Computed values

LDA run on cubic LiRh2As (Fm-3m), (110) surface, slab thickness = 10.3 Å finished: E_vac − EF = 4.33 eV
PBEsol run on orthorhombic iron(III) niobate (Cmmm), (010) surface, slab thickness = 6.7 Å (remark: not the ground state) finished: E_vac − EF = 6.15 eV
RPBE run on Li3In (Fm-3m), (110) surface, 7.0 Å film finished: E_vac − EF = 3.34 eV
PBEsol run on B19 MoPt, (100) surface, slab thickness = 6.8 Å finished: E_vac − EF = 4.99 eV
WC run on Fe2PtPd (Pmmm), (110) surface, 6.5 Å film finished: E_vac − EF = 4.86 eV
r2SCAN run on TiCo (Pm-3m), (110) surface, 8.3 Å film (remark: doubtful) finished: E_vac − EF = 4.13 eV
LDA run on tantalum hemicarbide, thin (10-10)-oriented layer, thickness ≈ 8 Å, W substituted for the outermost Ta finished: E_vac − EF = 3.79 eV
PBE run on tetragonal PdAg3 (I4/mmm), (100) surface, slab thickness = 8.2 Å finished: E_vac − EF = 4.48 eV
PBEsol run on cubic iron (Fm-3m), (001) surface, slab thickness = 5.5 Å finished: E_vac − EF = 4.91 eV; vs experiment: Fe (Im-3m): work function 4.67 eV ((001) face)
WC run on orthorhombic PtNiGe2 (Pmn21), (100) surface, slab thickness = 3.6 Å finished: E_vac − EF = 4.89 eV
r2SCAN run on orthorhombic ZrPtGe2 (Pmn21), (100) surface, slab thickness = 6.1 Å finished: E_vac − EF = 4.44 eV
LDA run on TiS, (11-20) film, about 8 Å thick finished: E_vac − EF = 4.02 eV
PBE run on rhombohedral HfNbC2 (R-3m), (11-20) surface, slab thickness = 4.8 Å finished: E_vac − EF = 3.76 eV
PBEsol run on tetragonal Li2AgSn2 (I41/amd), (001) surface, slab thickness = 5.0 Å finished: E_vac − EF = 3.40 eV
PBEsol run on trigonal Ti3CN2 (P-3m1), (10-10) surface, slab thickness = 5.2 Å finished: E_vac − EF = 3.81 eV
LDA run on L12 Mg3Sn, (111) surface, slab thickness = 12.8 Å finished: E_vac − EF = 3.80 eV